First-principles data

Q: What does DFT (PBEsol) give for α-MoB2 (P6/mmm) (-2% biaxial strain in the (0001) plane) (remark: without LO-TO splitting)?
A: The highest zone-center phonon frequency is 943 cm⁻¹.

Q: What does PBE+D3(BJ) give for Sb$_{2}$Se$_{2}$Te (R$\bar{3}$m) (-1% equibiaxial strain in (0001)) (remark: without LO-TO splitting)?
A: The highest zone-center phonon frequency is 197 cm⁻¹.

Q: What does MACE-MPA-0 (machine-learned potential) give for YAl2 (Fd-3m) (remark: without LO-TO splitting)?
A: The highest zone-center phonon frequency is 317 cm⁻¹.

Q: What does MACE-MPA-0 (machine-learned potential) give for ordered Mg$_{0.25}$Zn$_{0.75}$S (P3m1) (remark: without LO-TO splitting)?
A: The highest zone-center phonon frequency is 361 cm⁻¹.

Task: estimate the WC result for fluorite-type lutetium dihydride (Fm$\bar{3}$m) (remark: without LO-TO splitting).
Answer: highest zone-center phonon frequency 1237 cm⁻¹
Experimentally, it has a highest zone-centre phonon of 1200 cm⁻¹ (powder, Raman spectroscopy).

Task: estimate the PET-OMAD-S (machine-learned potential) result for a two-dimensional (2D) nanosheet of NbSSe (in-plane ε$_{xx}$ = ε$_{yy}$ = +1.5%) (remark: without LO-TO splitting).
Answer: highest zone-center phonon frequency 343 cm⁻¹

Task: estimate the DFT (PBE) result for ordered Mg$_{0.5}$Zn$_{0.5}$O (P3m1) (-2% equibiaxial strain in (10$\bar{1}$0)) (remark: without LO-TO splitting).
Answer: highest zone-center phonon frequency 534 cm⁻¹

Q: What does DFT (PBEsol) give for beta-moly disilicide (P6$_{2}$22) (+3% equibiaxial strain in (0001)) (remark: without LO-TO splitting)?
A: The highest zone-center phonon frequency is 423 cm⁻¹.
In experiments on unstrained MoSi2 (I4/mmm), the highest zone-centre phonon is 440 cm⁻¹ (Raman scattering).

Task: estimate the LAK result for cubic PbZrO3 (Pm-3m) (remark: without LO-TO splitting).
Answer: highest zone-center phonon frequency 524 cm⁻¹

Task: estimate the PBE+D3(BJ) result for MoSSe (P$\bar{6}$m2) (+0.75% equibiaxial strain in (0001)) (remark: without LO-TO splitting).
Answer: highest zone-center phonon frequency 452 cm⁻¹
In the lab, MoSSe (Janus 2H-type monolayer, P3m1) shows a highest zone-centre phonon of 441 cm⁻¹ (monolayer, 298 K, Raman).

Q: What does PET-OMAD-S (machine-learned potential) give for ordered AlAs$_{0.5}$Sb$_{0.5}$ (R3m) (remark: without LO-TO splitting)?
A: The highest zone-center phonon frequency is 349 cm⁻¹.

Q: What does WC give for SnInLiSb$_{2}$ (P$\bar{4}$m2) (remark: without LO-TO splitting)?
A: The highest zone-center phonon frequency is 254 cm⁻¹.